Ge2CO2 (I-4m2, tetragonal)
functional: HSE06@PBE
calculated largest gap near EF: 2.683 eV
calculated E_LUMO − E_HOMO: 2.683 eV

Mg4SSe2Te (Cm, monoclinic), S_Te (q = 0) center, 32-atom cell
functional: HSE06@PBE
calculated largest gap near EF: 2.997 eV
calculated E_LUMO − E_HOMO: 2.997 eV

anhydrous calcium sulfate (F-43m, cubic), V_O (q = 0) center, 24-atom cell
functional: HSE06
calculated largest gap near EF: 5.503 eV
calculated E_LUMO − E_HOMO: 5.503 eV

hexagonal CsMgCl3 (P63/mmc), neutral Cs interstitial, 30-atom cell
functional: TPSS
calculated largest gap near EF: 4.201 eV
calculated E_LUMO − E_HOMO: 0.643 eV
measured: undoped CsMgCl3 (P63/mmc): band gap = 8.5 eV

HfSiC2 (P3m1, trigonal), N_C center (next to 1 Si), 1 in 16
functional: PBE
calculated largest gap near EF: 0.843 eV
calculated E_LUMO − E_HOMO: 0.000 eV

CdTe (P3m1)
functional: PBE0@PBE
calculated largest gap near EF: 2.326 eV
calculated E_LUMO − E_HOMO: 2.326 eV
measured: CdTe (phase not stated): band gap = 1.5 eV (rounded value)

SnSiC2 (P6_3mc, hexagonal), B_C center (next to 3 Si and 1 Sn), 1 in 16
functional: PBE
calculated largest gap near EF: 1.021 eV
calculated E_LUMO − E_HOMO: 0.000 eV

GaAlO3 (R32, rhombohedral), N_O center (site 2 of 2), 16.7% N
functional: HSE06@PBE
calculated largest gap near EF: 2.149 eV
calculated E_LUMO − E_HOMO: 1.778 eV
total spin moment ms of the cell: 1 Bohr magnetons
maximum site-projected spin moment: 0.273 Bohr magnetons
measured: GaAlO3 (alloy, R-3c): band gap = 6.45 eV (film, XPS energy-loss onset)

HfZr3O8 (Pmm2, orthorhombic), H_i (q = 0) center, 24-atom cell
functional: TPSS
calculated largest gap near EF: 3.885 eV
calculated E_LUMO − E_HOMO: 0.000 eV

Ge2SSe, sheet
functional: SCAN
calculated largest gap near EF: 1.491 eV
calculated E_LUMO − E_HOMO: 1.491 eV

MgZn4O5 (Cm, monoclinic), V_O (q = 0) center (site 1 of 5), 30-atom cell
functional: r²SCAN
calculated largest gap near EF: 2.470 eV
calculated E_LUMO − E_HOMO: 2.470 eV
measured: Zn0.8Mg0.2O (alloy, wurtzite, P63mc): optical gap = 3.75 eV (film, 300 K, nominal composition, Mg fraction 0.1725 by EDX, Tauc plot of absorption)

Ga2AlN3 (P3m1, trigonal), O_N center (next to 4 Ga), 16.7% O
functional: r²SCAN
calculated largest gap near EF: 1.218 eV
calculated E_LUMO − E_HOMO: 0.000 eV
measured: Ga2AlN3 (alloy, P63mc): band gap = 4.09 eV (film, photoluminescence peak)

WMoSeTe3 (P3m1, trigonal)
functional: rev-vdW-DF2
calculated largest gap near EF: 0.635 eV
calculated E_LUMO − E_HOMO: 0.635 eV

tetragonal AISe
functional: r²SCAN+D3(BJ)
calculated largest gap near EF: 0.395 eV
calculated E_LUMO − E_HOMO: 0.395 eV
measured: band gap = 1.23 eV (approximate)

hafnium(IV) selenide (P-3m1, trigonal), Cl_Se center, under -0.75% of biaxial strain in the (0001) plane, 1 in 18
functional: MS2
calculated largest gap near EF: 0.479 eV
calculated E_LUMO − E_HOMO: 0.000 eV
measured: undoped HfSe2 (CdI2 type, P-3m1): band gap = 1.13 eV (indirect, optical absorption)

NaLiAsPN4 (I-4), O substituting for N, 1 in 16
functional: HSE06@PBE
calculated largest gap near EF: 2.426 eV
calculated E_LUMO − E_HOMO: 1.501 eV
total spin moment ms of the cell: 1 Bohr magnetons
maximum site-projected spin moment: 0.210 Bohr magnetons

selenious anhydride (Pmc2_1, orthorhombic)
functional: PBE+D3(BJ)
calculated largest gap near EF: 3.547 eV
calculated E_LUMO − E_HOMO: 3.547 eV

MgCdSTe (R3m)
functional: PBEsol
calculated largest gap near EF: 0.569 eV
calculated E_LUMO − E_HOMO: 0.569 eV

In4NPAs2 (P1, triclinic), V_N (q = 0) center, 32-atom cell
functional: r²SCAN
calculated largest gap near EF: 0.395 eV
calculated E_LUMO − E_HOMO: 0.000 eV

boron monophosphide, B_P (q = 0) center in a sheet, 32-atom cell
functional: LDA
calculated largest gap near EF: 0.621 eV
calculated E_LUMO − E_HOMO: 0.102 eV

Ga4Al2P5N (C2, monoclinic), Pb_Al center, 1 in 6
functional: r²SCAN
calculated largest gap near EF: 0.498 eV
calculated E_LUMO − E_HOMO: 0.000 eV

barium calcium tungsten oxide (I4/m, tetragonal), La_Ba center, 1 in 6
functional: PBEsol
calculated largest gap near EF: 2.983 eV
calculated E_LUMO − E_HOMO: 0.000 eV
measured: undoped Ba2CaWO6 (I4/m): band gap = 3.6 eV (powder, diffuse reflectance)

α-Bi2SeO5, V_O (q = 0) center (site 1 of 6), 32-atom cell
functional: B3LYP
calculated largest gap near EF: 2.912 eV
calculated E_LUMO − E_HOMO: 2.912 eV

MgZnF4 (Cmmm, orthorhombic), V_Mg (q = 0) center, under -2% of biaxial strain in the (001) plane ({001} on the underlying tetragonal axes), 24-atom cell
functional: PBE
calculated largest gap near EF: 5.172 eV
calculated E_LUMO − E_HOMO: 0.000 eV